Simulation summary

* Li2TaNbO6 (C2): LDA computed bandgap energy 3.69 eV
* KRb2Bi (F-43m): r²SCAN computed bandgap energy 0.69 eV
* GaN(10-10) slab, film thickness 11.2 Å: HSE06@PBE computed bandgap energy 2.65 eV; vs experimental value: bulk GaN (P63mc): band gap 3.39 eV (300 K)
* ordered Ge1.5Si1.5N4 (P-6): HSE06 computed bandgap energy 4.76 eV
* ordered InP0.5As0.5(11-20) slab (R3m), film thickness 6.3 Å: PBE+D3(BJ) computed bandgap energy 0.54 eV
* FePTe3 (C2/m), 2D form, 1-layer-thick film: rVV10 computed bandgap energy 0.00 eV
* ordered ZnS0.5Te0.5 (P3m1): HSE06 computed bandgap energy 1.23 eV; vs experimental value: ZnS0.5Te0.5 (alloy): band gap 2.36 eV
* Sb3GaSe4Te2, 2D form: r2SCAN+D3(BJ) computed bandgap energy 0.29 eV
* rhombohedral CrCl3, 2D form, 2 layers thick: HSE06 computed bandgap energy 3.71 eV; vs experimental value: CrCl3 (2D monolayer of edge-sharing CrCl6 octahedra, R-3): band gap 2.68 eV (monolayer, film, 4.3 K, scanning tunnelling spectroscopy)
* hexagonal Li3Sb (P63/mmc), (0001) surface, 16.7 Å film: RPBE+D3 computed bandgap energy 0.64 eV; vs experimental value: Li3Sb (hexagonal, P63/mmc): band gap 1.0 eV (n-type photocathode)
* BiSbSeTe2 (Cm): PBEsol computed bandgap energy 0.15 eV
* ordered Mg0.5Hg0.5Se(11-20) slab (P3m1), film thickness 8.5 Å: HSE06@PBE computed bandgap energy 2.33 eV
* TiWS4 (Cm): optB88-vdW computed bandgap energy 0.00 eV
* monoclinic In2Ge2O7(110) slab, film thickness 15.9 Å: HSE06@PBE computed bandgap energy 3.13 eV; vs experimental value: bulk In2Ge2O7 (C2/m): band gap 4.43 eV
* CuTe (Fm-3m): PBEsol computed bandgap energy 0.00 eV
* NiCu (C2/m), (001) surface, 16.8 Å film: LDA computed bandgap energy 0.00 eV
* GaAl2P3(010) slab (Imm2), film thickness 5.8 Å: HSE06@PBE computed bandgap energy 1.19 eV
* hcp Mg(0001) slab, film thickness 15.4 Å: rSCAN computed bandgap energy 0.00 eV; vs experimental value: bulk Mg (P63/mmc): band gap 0 eV (a metal, no gap)
* CaGaGeH (P3m1): PBE0@PBE computed bandgap energy 1.55 eV
* AgCuIn6 (C2/m): PBEsol computed bandgap energy 0.00 eV
* InGaZnO4 (R3m): PBEsol+D3(BJ) computed bandgap energy 1.30 eV; vs experimental value: InGaZnO4 (R-3m): band gap 3.27 eV (powder, optical gap)
* WGeSi(100) slab (Cmmm), film thickness 7.0 Å: PBE computed bandgap energy 0.00 eV
* tetradymite-type Sb2SeTe2 (R-3m), sheet, 3 layers: LDA (VWN) computed bandgap energy 0.23 eV; vs experimental value: bulk Sb2SeTe2 (R-3m): band gap 0.34 eV (296 K, optical transmission)
* Sr2Ca2SiGe(100) slab (Pmn2_1), film thickness 7.4 Å: PBE (remark: doubtful: the gap is so narrow that the bands may be crossed or inverted) computed bandgap energy 0.05 eV